1. HfTiGe2Si2 (F222), (110) surface, 10.7 Å film: r2SCAN density of states within about 0.2 eV of the Fermi energy 0.416 states/eV per atom
2. rock-salt ScS(110) (Fm-3m), 9.1 Å film: r2SCAN+rVV10 density of states within about 0.2 eV of the Fermi energy 0.697 states/eV per atom
3. NaHg2 (P6/mmm): LDA density of states within about 0.2 eV of the Fermi energy 0.340 states/eV per atom, Fermi velocity averaged over the Fermi surface 9.506 10⁵ m/s
4. Al, (111) film, about 12 Å thick, with Ti for the outermost Al: PBE density of states within about 0.2 eV of the Fermi energy 0.821 states/eV per atom, spin polarization near E_F 26.29 %, largest on-site spin moment 0.686 μ_B
5. zinc-blende FeN (F-43m), (110) surface, 10.5 Å film: vdW-DF-cx (remark: doubtful) density of states within about 0.2 eV of the Fermi energy 0.813 states/eV per atom
6. Pt2Mo-type VNi2 (Immm), (100) surface, 3.8 Å film: PBE density of states within about 0.2 eV of the Fermi energy 1.565 states/eV per atom
7. rhombohedral CoCu(11-20) (R-3m), 8.6 Å film: PBEsol density of states within about 0.2 eV of the Fermi energy 1.036 states/eV per atom, spin polarization near E_F -65.12 %, largest on-site spin moment 1.789 μ_B
8. Pd2PtCo3O6 (C2/m), (100) surface, 4.9 Å film: PBEsol density of states within about 0.2 eV of the Fermi energy 1.083 states/eV per atom
9. orthorhombic ZrTiSi4(110) (F222), 8.5 Å film: r2SCAN density of states within about 0.2 eV of the Fermi energy 0.535 states/eV per atom
10. 2H-TaS2, two-dimensional crystal, 4 layers: r2SCAN density of states within about 0.2 eV of the Fermi energy 0.721 states/eV per atom
11. hexagonal NbMoCN(11-20) (P63mc), 7.3 Å film: PBE density of states within about 0.2 eV of the Fermi energy 0.665 states/eV per atom
12. cementite-type Pd3P(010), 3.7 Å film: LDA density of states within about 0.2 eV of the Fermi energy 0.779 states/eV per atom
13. TiAl2 (Cmmm): r2SCAN density of states within about 0.2 eV of the Fermi energy 0.406 states/eV per atom
14. TiWGe2Si2 (C2): r2SCAN density of states within about 0.2 eV of the Fermi energy 0.366 states/eV per atom
15. rhombohedral Li3InGa(11-20) (R3m), 9.2 Å film: PBEsol (remark: doubtful) density of states within about 0.2 eV of the Fermi energy 0.305 states/eV per atom
16. orthorhombic Ni2SiGe(010) (Pmc21), 5.6 Å film: PBEsol density of states within about 0.2 eV of the Fermi energy 0.622 states/eV per atom
17. NiCuAl2 (P4/mmm), (110) surface, 4.1 Å film: optB86b-vdW density of states within about 0.2 eV of the Fermi energy 0.361 states/eV per atom
18. MoN (I4/mmm): LDA density of states within about 0.2 eV of the Fermi energy 0.475 states/eV per atom, Fermi velocity averaged over the Fermi surface 4.701 10⁵ m/s
19. monoclinic Co4Pt2Ni(100) (C2/m), 12.7 Å film: PBEsol density of states within about 0.2 eV of the Fermi energy 1.239 states/eV per atom, spin polarization near E_F -67.64 %, largest on-site spin moment 1.911 μ_B
20. costibite CoSbS(100), 5.4 Å film: PBEsol density of states within about 0.2 eV of the Fermi energy 0.692 states/eV per atom, spin polarization near E_F -32.28 %, largest on-site spin moment 0.528 μ_B
21. hexagonal TaAl (P-6m2): PBE density of states within about 0.2 eV of the Fermi energy 0.502 states/eV per atom, Fermi velocity averaged over the Fermi surface 5.723 10⁵ m/s
22. rhombohedral MgAg(11-20) (R-3m), 8.9 Å film: BLYP density of states within about 0.2 eV of the Fermi energy 0.339 states/eV per atom
23. orthorhombic ZrTiN(100) (Pmn21), 6.4 Å film: LDA density of states within about 0.2 eV of the Fermi energy 1.006 states/eV per atom
24. rhombohedral BaPb3(0001) (R-3m), 22.9 Å film: PBE density of states within about 0.2 eV of the Fermi energy 0.488 states/eV per atom
25. MnP-type CrP (Pnma), (001) surface, 8.8 Å film: PBEsol (remark: doubtful) density of states within about 0.2 eV of the Fermi energy 1.117 states/eV per atom
26. TaWS2Te2 (Cm), sheet, 2 layers: r2SCAN+D3(BJ) density of states within about 0.2 eV of the Fermi energy 0.551 states/eV per atom
27. cubic Ru2FeSn(110) (Fm-3m), 8.7 Å film: WC density of states within about 0.2 eV of the Fermi energy 1.038 states/eV per atom, spin polarization near E_F 25.42 %, largest on-site spin moment 2.857 μ_B
28. trigonal Cu2HfP2(0001) (P-3m1), 12.1 Å film: PBEsol density of states within about 0.2 eV of the Fermi energy 0.171 states/eV per atom
29. L12 AuCu3(111), 10.9 Å film: PBE (remark: doubtful) density of states within about 0.2 eV of the Fermi energy 0.408 states/eV per atom
30. orthorhombic CoNiSi2(010) (Pmc21), 5.8 Å film: PBE density of states within about 0.2 eV of the Fermi energy 0.780 states/eV per atom
31. fct CoPt: PBE density of states within about 0.2 eV of the Fermi energy 1.139 states/eV per atom, Fermi velocity averaged over the Fermi surface 3.794 10⁵ m/s, spin polarization near E_F -64.51 %, largest on-site spin moment 1.905 μ_B [experiment: ordered moment 1.7 μB (for Co, on a powder)]
32. rhombohedral NiCu3 (R-3m): PBEsol density of states within about 0.2 eV of the Fermi energy 0.509 states/eV per atom, Fermi velocity averaged over the Fermi surface 5.480 10⁵ m/s